C54-titanium disilicide, under 12 GPa by LDA => mean atomic volume 12.7 Å3/atom [measured: TiSi2 (Fddd) at ambient pressure: volume = 14.14 Å³/atom (diffraction)]
NaMgGaO3 (C2/c) by MACE-MPA-0 (machine-learned potential) => mean atomic volume 12.4 Å3/atom
Li4CrF7 (F-43m, cubic) by PBE+U => mean atomic volume 12.2 Å3/atom
PbSnF4 (lead tin fluoride) (C2221, orthorhombic), under biaxial strain of +1% in the (010) plane by PET-OMAD-S (machine-learned potential) => mean atomic volume 17.9 Å3/atom
Sn2CdZnO4 (P4/mmm) by optB88-vdW => mean atomic volume 14.6 Å3/atom
stannite copper manganese tin sulfide (I-42m, tetragonal) by MACE-MPA-0 (machine-learned potential) => mean atomic volume 20.6 Å3/atom
ZrSiO4 (zirconium silicate) (P2, monoclinic) by GGA-PBEsol => mean atomic volume 18.9 Å3/atom [measured: ZrSiO4 (I41/amd): volume = 10.90 Å³/atom (diffraction)]
rock-salt chromium nitride by LDA (remark: not the ground state; doubtful) => mean atomic volume 8.0 Å3/atom [measured: volume = 8.92 Å³/atom (diffraction)]
Li4MgZnSiGeO8 (Pm, monoclinic), under 3 GPa by GGA-PBEsol => mean atomic volume 10.1 Å3/atom
Zn4SbB3O10 (Cm), +2% uniaxial strain along [100] by GGA-PBE => mean atomic volume 12.1 Å3/atom
B2 TiRu, +1.2% strain applied along the [110] axis by PW91 => mean atomic volume 14.7 Å3/atom [measured: unstrained TiRu (Pm-3m): volume = 14.42 Å³/atom (diffraction)]
Ga4PAs3 (Pmm2) by GFN1-xTB (tight binding) => mean atomic volume 23.6 Å3/atom
BaSrTi2O6 (BST50) (Fm-3m, cubic), under biaxial strain of +3% in the (001) plane by PET-OMat-S (machine-learned potential) => mean atomic volume 13.2 Å3/atom
rock-salt rubidium iodide by LAK => mean atomic volume 49.9 Å3/atom [measured: volume = 49.47 Å³/atom (diffraction)]
Fe2Co3Pt (Cmmm, orthorhombic), under biaxial strain of -2% in the (001) plane by GGA-PBE => mean atomic volume 12.2 Å3/atom
chalcopyrite zinc tin arsenide by PBE+D3(BJ) => mean atomic volume 25.6 Å3/atom [measured: volume = 25.04 Å³/atom (diffraction)]
RbAu3NI (P3m1, trigonal) by PET-OMat-S (machine-learned potential) => mean atomic volume 31.2 Å3/atom
WReO6 (P4/mmm, tetragonal) by GGA-PBEsol => mean atomic volume 13.6 Å3/atom
HfVN2 (P-6m2, hexagonal) by GGA-PBEsol => mean atomic volume 10.0 Å3/atom
MnFeSe2 (P-3m1, trigonal) by PET-OMat-S (machine-learned potential) => mean atomic volume 16.2 Å3/atom
SrAs2O6 (P-31m, trigonal) by GGA-PBE => mean atomic volume 13.1 Å3/atom
In3AlAs2P2 (Amm2) by GGA-PBE => mean atomic volume 26.4 Å3/atom
Al2PAs (R-3m), +2% biaxial strain in the (0001) plane by GFN1-xTB (tight binding) => mean atomic volume 17.1 Å3/atom
Sb2S2Te (I4/mmm, tetragonal), under 2 GPa by r²SCAN => mean atomic volume 24.7 Å3/atom